## α-CsHF2 [I4/mcm], (100) surface, 12.2 Å film
PBEsol results
electron affinity: 1.1 eV

## InAl2GaO6 [No. 146]
PBE results
remark: doubtful: it includes the strain energy of another functional's geometry
energy of mixing from InAl3O6 and InGa3O6 in the R3 structure: 12.93 meV/atom

## ZrSiC2 [No. 156], neutral zirconium vacancy defect (site 2 of 3), supercell size: 36 atoms, reference: pure elements
PBEsol results
formation energy: 7.1 eV

## Hf2TaNbTe8 [No. 12]
rev-vdW-DF2 results
volume: 28 Å³/atom

## GaAlO3 [No. 148]
HSE06@PBE results
computed band gap: 5.5 eV
experiment: GaAlO3 (alloy, R-3c): band gap = 6.45 eV (film, XPS energy-loss onset)

## HfCo2 [Fd-3m], neutral Co-on-Hf antisite, 24-atom cell
PBEsol results
density of states within about 0.4 eV of the Fermi level: 1.272 states/eV per atom

## zinc telluride (10-10) [No. 181], 6.2 Å thick
HSE06@PBE results
computed smallest direct gap: 2.008 eV
experiment: bulk ZnTe (F-43m): band gap = 2.39 eV (2 K)

## Mn2RuGe [Ama2], (100) surface, 4.1 Å film
RPBE results
density of states within about 0.2 eV of the Fermi level: 0.985 states/eV per atom
spin polarisation near the Fermi level: -10.60 %
largest spin moment on one atom: 2.877 μB

## In2SeS [No. 160], 2D sheet, 2 ML
PBE+rVV10L results
remark: doubtful
electron affinity: 4.5 eV

## TiGeO4 [No. 71]
GW (G₀W₀@PBEsol) results
computed band gap: 5.2 eV

## Ba3Al3SiGe2 [R32]
PBE results
volume: 29 Å³/atom

## PtS [P42/mmc]
vdW-DF2 results
shear modulus (Hill average): 30.04 GPa
Young's modulus (Hill average): 82.31 GPa
elastic constant C11: 156.8 GPa
elastic constant C12: 46.43 GPa
elastic constant C13: 87.71 GPa
elastic constant C33: 238.1 GPa